{"compound": "rhombohedral Cd4Te5Zn", "space_group": "No. 160", "method": "mBJ", "hole effective mass (harmonic mean over directions) [m0]": 0.316}
{"compound": "tetragonal O6PbSnTi2", "space_group": "No. 99", "system": "biaxial ε∥ = +0.75%, (110) plane", "method": "DFT-r2SCAN", "calculated band-gap energy [eV]": 1.17}
{"compound": "trigonal AlAs3Ga2", "space_group": "No. 156", "method": "PBEsol+D3(BJ)", "hole effective mass (harmonic mean over directions) [m0]": 0.139}
{"compound": "B4 MgO", "system": "at 1.5 GPa", "method": "WC", "hole effective mass (harmonic mean over directions) [m0]": 0.847}
{"compound": "HfTiO4", "space_group": "I-4m2", "system": "-2% biaxial strain in the (100) plane", "method": "DFT-PBE", "calculated band-gap energy [eV]": 2.23, "expt.": "HfTiO4 (orthorhombic, Pbcn): optical gap = 3.42 eV (film, as deposited, indirect allowed transition, XPS Hf:Ti 0.48:0.52, optical absorption)"}
{"compound": "trigonal Al2InSb3", "space_group": "No. 156", "method": "PET-MAD-S 1.6 (machine-learned potential)", "G_VRH [GPa]": 23.68, "E_Hill [GPa]": 60.98, "C11 [GPa]": 84.12, "C12 [GPa]": 31.93, "C13 [GPa]": 26.50, "C33 [GPa]": 92.48}
{"compound": "monoclinic FeS3SeTi2", "space_group": "No. 8", "method": "PET-OMat-S (machine-learned potential)", "heat of formation [eV/atom]": -1.07}
{"compound": "rhombohedral NaNbO3", "space_group": "No. 161", "method": "MACE-MPA-0 (machine-learned potential)", "V/N [Å³/atom]": 12.6, "expt.": "volume = 11.93 Å³/atom (84 K, diffraction)"}
{"compound": "orthorhombic SiTaTi", "space_group": "No. 62", "method": "DFT-PBEsol", "heat of formation [eV/atom]": -0.63}
{"compound": "orthorhombic HfO8Zr3", "space_group": "No. 25", "system": "biaxial ε∥ = +3%, (010) plane", "method": "GLLB-SC", "calculated band-gap energy [eV]": 7.22}
{"compound": "trigonal GeSi2", "space_group": "No. 164", "system": "biaxial ε∥ = -1%, (0001) plane", "method": "GFN1-xTB (tight binding)", "V/N [Å³/atom]": 22.4}
{"compound": "monoclinic MgS2Zn", "space_group": "No. 8", "system": "biaxial ε∥ = +2.4%, (001) plane", "method": "DFT-PBE", "energy difference ΔE with respect to the unstrained lattice [meV/atom]": 8.367, "average of the two in-plane principal stresses (tension taken as positive) [GPa]": 2.559}
{"compound": "trigonal CaCdSb2Zn", "space_group": "No. 156", "system": "biaxial ε∥ = -1%, (0001) plane", "method": "DFT-PBEsol", "V/N [Å³/atom]": 26.0}
{"compound": "rhombohedral BiFe2O6Ti", "space_group": "No. 146", "system": "(0001) in-plane biaxial strain of +4.5%, no out-of-plane cell relaxation", "method": "DFT-PBE", "density of states N(E) averaged over approximately EF ± 0.2 eV [states/eV per atom]": 0.752, "highest spin moment of any atom [μ_B]": 3.501}
{"compound": "tetragonal FO2Ta", "space_group": "No. 131", "system": "(100) in-plane biaxial strain of -2.4%, no out-of-plane cell relaxation", "method": "HSE06@PBE", "calculated band-gap energy [eV]": 4.02, "expt.": "unstrained FO2Ta (Pm-3m): optical gap = 4.1 eV (powder, diffuse reflectance)"}
{"compound": "rhombohedral CNbSiV", "space_group": "No. 160", "system": "in the TiNbCSi lattice", "method": "DFT-PBEsol", "average distance from each atom to its closest neighbor [Å]": 2.243, "mean distance d_avg of the 3 nearest atoms from the V site [Å]": 2.033}
{"compound": "K2GaBO4", "space_group": "F-43m", "method": "DFT-PBEsol", "V/N [Å³/atom]": 13.5}
{"compound": "monoclinic AlNbO4", "space_group": "No. 12", "system": "[001] axis strained uniaxially by +1%", "method": "DFT-PBEsol", "remark": "doubtful", "effective mass of electrons [m0]": 1.29}
{"compound": "tetragonal Bi2O9SrTa2", "system": "at 4 GPa", "method": "DFT-PBEsol", "V/N [Å³/atom]": 12.9, "expt.": "Bi2O9SrTa2 (I4/mmm) at ambient pressure: volume = 13.85 Å³/atom (diffraction)"}
{"compound": "monoclinic O5SnW", "space_group": "No. 6", "system": "strained +1.5% in shear between [001] and [010]", "method": "DFT-PBEsol", "remark": "doubtful: the cells may differ in a second way, such as a distortion that only some of them made, so their differences needn't come from the stated change", "effective mass of electrons [m0]": 0.53}
{"compound": "CaH2O2", "system": "sheet, +0.75% biaxial strain in its plane", "method": "DFT (LDA)", "CBM depth below vacuum [eV]": 0.76}
{"compound": "monoclinic Al2GaInO6", "space_group": "No. 8", "system": "biaxial ε∥ = +1.5%, (010) plane", "method": "DFT-PBEsol", "effective mass of electrons [m0]": 0.29}
{"compound": "tetragonal CrO7Sr3Ta", "space_group": "No. 107", "method": "PBE+U", "net magnetic moment μ [Bohr magnetons per atom]": 0.00}
{"compound": "orthorhombic AlGaIn3P5", "space_group": "No. 44", "system": "strained +1.8% in shear between [100] and [010]", "method": "DFT-r2SCAN", "effective mass of electrons [m0]": 0.14}
{"compound": "cubic VZn3", "space_group": "No. 221", "method": "DFT-PBE", "lowest zone-center optical phonon frequency (negative if imaginary) [cm⁻¹]": 149.1}
{"compound": "hexagonal AgCeSn", "space_group": "No. 186", "method": "DFT-PBEsol", "V/N [Å³/atom]": 24.1}
{"compound": "monoclinic BInN4Sc2", "space_group": "No. 8", "method": "DFT-PBEsol", "lowest zone-center optical phonon frequency (negative if imaginary) [cm⁻¹]": -459.7}
{"compound": "cubic Al4As3P", "space_group": "No. 215", "system": "[001] axis strained uniaxially by -1%", "method": "DFT-r2SCAN", "V/N [Å³/atom]": 22.2}
{"compound": "tetragonal Hf2O6PbSr", "space_group": "No. 107", "method": "DFT-PBE", "V/N [Å³/atom]": 14.4}
{"compound": "monoclinic Ge5Sn", "space_group": "No. 12", "system": "biaxial ε∥ = +1%, (001) plane", "method": "DFT-PBE", "distance from Sn to its farthest first-shell neighbor [Å]": 2.692, "relative change in the (001) interplanar spacing [%]": -0.630}
{"compound": "tetragonal HfO4V", "space_group": "No. 109", "method": "DFT-PBE", "net magnetic moment μ [Bohr magnetons per atom]": 0.17}
{"compound": "low cristobalite (O2Si)", "system": "at 3 GPa", "method": "r²SCAN+rVV10", "hole effective mass (harmonic mean over directions) [m0]": 1.937}